## Zn2P2S6 [C2/m]
AM05 results
remark: it relaxed far from the starting structure
lattice parameter a: 5.926 Å
cell parameter along the b axis: 10.265 Å
unit cell dimension c: 11.439 Å
unit-cell angle β: 100.57 °
observed: a = 5.98, b = 10.347, c = 6.806 Å (295 K, powder XRD, on the paper's own axes)

## YbTe [Fm-3m]
LDA results
remark: the same as without the splitting, since it is a metal in LDA
NAC-corrected ω_max at Γ: 133 cm-1
observed: zone-centre LO phonon 145 cm⁻¹ (IR)

## RbAg2SbS4 [P3_221]
r2SCAN0 results
calculated direct band gap: 2.95 eV

## tetragonal AgInS2
r2SCAN results
heat of formation: -0.58 eV per atom

## hcp Mg [P6_3/mmc]
r2SCAN+D3 results
remark: without LO-TO splitting
highest optical phonon frequency at Γ: 275 cm-1
observed: highest zone-centre phonon 7.23 THz (hcp, 290 K, Γ3+ mode, from force-constant fit to measured phonon data)

## Li2In2SiS6 [Cc], on the r2SCAN structure
an optimally tuned hybrid with spin-orbit coupling results
calculated direct band gap: 4.02 eV
observed: band gap 3.61 eV (powder)

## Cs2AgBiBr6 double perovskite
vdW-DF3-opt2 results
c33: 47.2 GPa
c44: 7.6 GPa
c66: 7.6 GPa
observed: C44 8.56 GPa (single crystal, inelastic X-ray scattering)

## GdIn3 [Pm-3m]
vdW-DF-cx results
lattice parameter a: 4.597 Å
observed: a = 4.61 Å (AuCu3 type, X-ray diffraction)

## CaV2O6 [C2/m], at the r2SCAN geometry
r2SCANh results
calculated direct band gap: 4.15 eV

## rock salt MgS [Fm-3m]
r2SCAN results
calculated direct band gap: 4.65 eV

## Bi2Mo2O9 [P21/c]
HSE06+D3 results
remark: D3 may have made this false; of the electrons alone, at long wavelengths
n: 2.17
n_max − n_min: 0.0439

## high-temperature Ru2Ge3
r2SCAN+rVV10 results
lattice parameter a: 5.721 Å
unit cell dimension c: 9.244 Å
observed: a = 5.67, c = 9.184 Å (diffraction)